{"compound": "CoCu2Al", "space_group": "P4mm, tetragonal", "system": "gold substituting for copper (next to 2 Al, 4 Co and 8 Cu), 1 of 16 replaced", "method": "GGA-PBEsol", "cell length a [angstrom]": 2.905, "lattice constant c [angstrom]": 5.549, "average distance from the dopant site to its 14 nearest neighbors [angstrom]": 2.690, "relative change in volume per atom [%]": 1.820}
{"compound": "LaNi2B2C (100) surface", "space_group": "I4/mmm, tetragonal", "system": "5.7-Å-thick slab", "method": "r2SCAN+rVV10", "workfunction [eV]": 3.8}
{"compound": "Fe2Pt3Ni3", "space_group": "P4mm, tetragonal", "system": "gold substituting for nickel (next to 4 Fe, 6 Ni and 2 Pt), Au doping level: 16.7%", "method": "r2SCAN meta-GGA", "mean density of states in a window of roughly ±0.4 eV centred on EF [states/eV per atom]": 0.692, "spin polarisation of the electronic states near the Fermi level [%]": -52.31, "cell spin magnetic moment [Bohr magnetons]": 19.34, "largest single-site spin moment (m_max) [Bohr magnetons]": 3.383}
{"compound": "cubic perovskite RbMgF3", "space_group": "Pm-3m", "system": "neutral Rb vacancy, 35-atom cell", "method": "GGA-PBE", "theoretical widest DOS gap near the Fermi level EF [eV]": 6.962, "theoretical energy gap between occupied and unoccupied states [eV]": 0.000}
{"compound": "Co2Ni3 (001) surface", "space_group": "Immm, orthorhombic", "system": "12.2-Å-thick slab", "method": "DFT-LDA", "net magnetic moment μ [Bohr magnetons per atom]": 1.1}
{"compound": "Li2ClBr", "space_group": "P3m1", "system": "(11-20) surface, 12.0 Å film", "method": "HSE06 hybrid DFT", "theoretical lowest direct bandgap [eV]": 6.498}
{"compound": "bcc Nb", "method": "AM05", "atomic volume [Å³ per atom]": 17, "expt.": "volume 17.98 Å³/atom (diffraction)"}
{"compound": "MgZnO2", "space_group": "Pmmn, orthorhombic", "system": "sodium substituting for magnesium (site 2 of 2), Na doping level: 12.5%", "method": "GGA-PBE", "cell spin magnetic moment [Bohr magnetons]": 0.977, "largest single-site spin moment (m_max) [Bohr magnetons]": 0.077}
{"compound": "NaInSe2", "space_group": "R-3m", "system": "(11-20) surface, 7.9 Å film", "method": "GGA-PBEsol", "EA [eV]": 3.6}
{"compound": "Ba2PtAuAs2", "space_group": "P-6m2", "system": "(11-20) surface, 8.8 Å film", "method": "vdW-DF-cx", "remark": "doubtful: it includes the strain energy of another functional's geometry", "surface energy γ [J/m^2]": 1.0}
{"compound": "TaWMo", "space_group": "I4mm, tetragonal", "system": "niobium substituting for tantalum, 1 of 9 replaced", "method": "r2SCAN meta-GGA", "substitution energy E_sub [eV]": 0.2}
{"compound": "BiSb3Se3Te3", "space_group": "Cm", "system": "sheet, 2 layers", "method": "PBE+D3(BJ)", "theoretical lowest direct bandgap [eV]": 0.407}